Computed values

crystal	symmetry	system	theory	volume [Å³/atom]	lab value
V$_3$Cu$_2$	I4/mmm, No. 139	-	HSE06	13	-
RhSbO4	Cmmm	-	PBEsol	11	-
ordered Sn$_{0.6}$Si$_{0.3}$Ge$_{0.1}$	R3m, No. 160	under uniaxial strain of +1% in the [11$\bar{2}$0] direction	vdW-DF2	33	-
MgCd$_2$Te$_3$	P3m1, No. 156	-	r²SCAN	35	-
ordered Sn$_{0.2}$Ge$_{0.8}$Se$_{0.8}$Te$_{0.2}$	R3m, No. 160	(0001) in-plane biaxial strain of +1.5%	SevenNet-l3i5 (machine-learned potential)	26	-
Ba$_2$Mg$_3$Al	R$\bar{3}$m, No. 166	-	SevenNet-0 (machine-learned potential)	31	Ba2Mg3Al (P63/mmc): volume 29.41 Å³/atom (293 K, diffraction)
ZrTi$_2$ZnIn$_2$	I4/mmm, No. 139	-	HSE06	19	-
GeSeH$_2$	Cm, No. 8	-	optB88-vdW	22	-
SrZrPt$_2$	P4/mmm, No. 123	-	PBEsol	21	-
LiCd$_2$InTe$_3$Se	Cm, No. 8	-	PBEsol	32	-
CsTlIn$_2$I$_4$	P2/m, No. 10	-	SevenNet-l3i5 (machine-learned potential)	48	-
FeAu$_2$Cu	P4/mmm, No. 123	-	HSE06	15	-
RbKPdC$_2$	P3m1, No. 156	-	PET-OMAD-S (machine-learned potential)	25	-
Ba$_3$As$_3$P$_3$N$_8$O$_6$	P1, No. 1	-	HSE06	14	-
NbCoAg	P6$_3$/mmc, No. 194	-	rVV10	16	-
ordered Nb$_{0.5}$Ta$_{0.5}$Mo$_2$	Cmmm, No. 65	-	HSE06	16	-
CsCl-type LuZn	-	-	BLYP	21	volume 21.27 Å³/atom (diffraction)
KLaGe$_2$O$_6$	Imm2, No. 44	-	PBEsol+U	11	-
TaVSn$_2$	I4mm, No. 107	under 3 GPa pressure	AM05	20	-
ordered Sn$_{0.125}$Ge$_{0.875}$	I$\bar{4}$2m, No. 121	-	r2SCAN+rVV10+SOC	24	-
V$_4$Ni	C2/m, No. 12	-	HSE06	12	-
Au2WS4	I-42m	-	rVV10	24	-
HfCoGa5	P4/mmm	-	r²SCAN	16	-
ordered Mg$_{0.5}$Cd$_{0.5}$O	R$\bar{3}$m, No. 166	-	r²SCAN	11	-
BiSbSe$_2$Te	P2$_1$/m, No. 11	-	HSE06+D3(BJ)	28	-
HfPtNiZn	F$\bar{4}$3m, No. 216	-	r²SCAN	15	-
CsIrSe$_2$	P$\bar{3}$m1, No. 164	-	HSE06	26	-
CsRb7Te4	Pm	-	PBEsol	46	-
SrZnAg	P$\bar{6}$m2, No. 187	-	LDA	24	-
SbS$_2$	C2, No. 5	-	SCAN+rVV10	24	-
Sb$_3$AlNAs$_3$	Cm, No. 8	(001) in-plane biaxial strain of -1.5%	LDA	23	-
K$_2$ZnGeCl$_6$	R3, No. 146	-	PET-OMat-S (machine-learned potential)	34	-